Crystal & Symmetry & System & Method & Remark & Result & lab value \\
\hline
orthorhombic TaNbP$_2$ & Pmm2, #25 & -3% biaxial strain in the (001) plane & PET-OMAD-S (machine-learned potential) & - & strain energy 30.95 meV/atom; average in-plane stress (tensile positive) -10.80 GPa & - \\
orthorhombic KScV$_2$F$_{10}$ & Pmma, #51 & - & PBE+U & - & volume per atom 13.7 A^3/atom & - \\
cubic double perovskite strontium nickel tungstate & - & - & DFT-LDA & - & calculated E$_g$ 0.52 eV & Sr2NiWO6 (I4/m): band gap = 3.17 eV (powder, diffuse reflectance) \\
rhombohedral GaAl$_4$P$_4$As & R3m, #160 & - & HSE03 & - & calculated E$_g$ 1.92 eV & - \\
MgZnNF & P-6m2 & -3% biaxial strain in the (0001) plane & DFT (PBE) & - & volume per atom 11.8 A^3/atom & - \\
HfZrTi2O8 & C222 & +0.75% biaxial strain in the (001) plane & B3LYP & - & calculated E$_g$ 4.04 eV & - \\
rhombohedral Na$_3$AsS$_3$ (sodium thioarsenite) & R3c, #161 & - & DFT-LDA & without LO-TO splitting & top zone-centre optical mode 346 1/cm & - \\
RbVCrO6 & Imma & at 6 GPa & r2SCAN+rVV10 & - & volume per atom 12.3 A^3/atom & - \\
rhombohedral Hf$_4$VC$_5$ & R$\bar{3}$m, #166 & - & revPBE & - & calculated E$_g$ 0.00 eV & - \\
monoclinic NaTaS$_3$ & C2/m, #12 & at 2 GPa & r2SCAN meta-GGA & - & volume per atom 21.3 A^3/atom & - \\
Y6TaNbO14 & C2/m & +1.5% biaxial strain in the (010) plane, other dimensions held & DFT (PBE) & - & mean nearest-neighbour distance 2.113 Å; shortest bond length from Y to its first coordination sphere 2.205 Å; maximum first-shell Y–neighbour separation r$_{max}$ 2.637 Å & - \\
W$_2$SSe$_3$ & - & sheet, +1.6% uniaxial strain in its plane, at right angles to a shortest lattice vector & r2SCAN meta-GGA & - & calculated minimum direct band gap 1.612 eV & - \\
orthorhombic NbMoV$_2$O$_8$ & Pmmm, #47 & -1.6% biaxial strain in the (001) plane & DFT (PBE) & - & total magnetic moment per atom 0.31 μB/atom & - \\
orthorhombic GeSi$_2$N$_4$ & Imma, #74 & -1.2% uniaxial strain along [100] & PBE+D3 & - & calculated minimum direct band gap 1.903 eV & - \\
NaLiSc2Hf4O12 & Pm & - & MACE-MPA-0 (machine-learned potential) & - & lowest optical phonon frequency at Γ (imaginary shown as negative) 66.04 1/cm & - \\
tetragonal TiO$_2$ (titanium dioxide) & P4$_2$/nmc, #137 & on the lattice of ZrO2 & DFT (PBEsol) & doubtful & lowest optical phonon frequency at Γ (imaginary shown as negative) -129.1 1/cm & - \\
tetragonal YPd$_2$Si$_2$ & I4/mmm, #139 & - & revPBE & - & density of states within about 0.2 eV of the Fermi energy 0.491 states/eV per atom & - \\
WTe$_2$ (tungsten ditelluride) & - & sheet, -1.5% uniaxial strain along a shortest lattice vector & DFT (PBE) & - & orientationally averaged effective hole mass (harmonic average) 0.420 m0; strain energy 2.373 meV/atom; uniaxial stress as force per unit width (positive for tension) -1.405 N/m & - \\
Fe3Ni4Hg & Pmmm & +0.8% biaxial strain in the (001) plane & DFT (PBE) & - & maximum first-shell Fe–neighbour separation r$_{max}$ 2.745 Å; ε$_⊥$ (normal to the (001) plane) -1.092 % & - \\
Hf2ZrTiSe8 & P-3m1 & +2.4% biaxial strain in the (0001) plane & optB88-vdW & - & calculated minimum direct band gap 0.187 eV & - \\
monoclinic K$_4$AgAuSbAs & Cm, #8 & -0.75% biaxial strain in the (001) plane & PBEsol+D3 & - & calculated minimum direct band gap 1.099 eV & - \\
tetragonal HfZr$_3$O$_8$ & P$\bar{4}$m2, #115 & +6.75% shear strain between [001] and [110] & DFT (PBEsol) & - & strain energy 5.187 meV/atom; τ 2.279 GPa & - \\
SnCdSSe & - & sheet & HSE06 hybrid DFT & - & calculated minimum direct band gap 1.126 eV & - \\
orthorhombic InB$_2$P$_3$ & Imm2, #44 & - & MACE-MPA-0 (machine-learned potential) & - & G$_{VRH}$ 44.71 GPa; polycrystalline Young's modulus (Hill) 116.8 GPa & - \\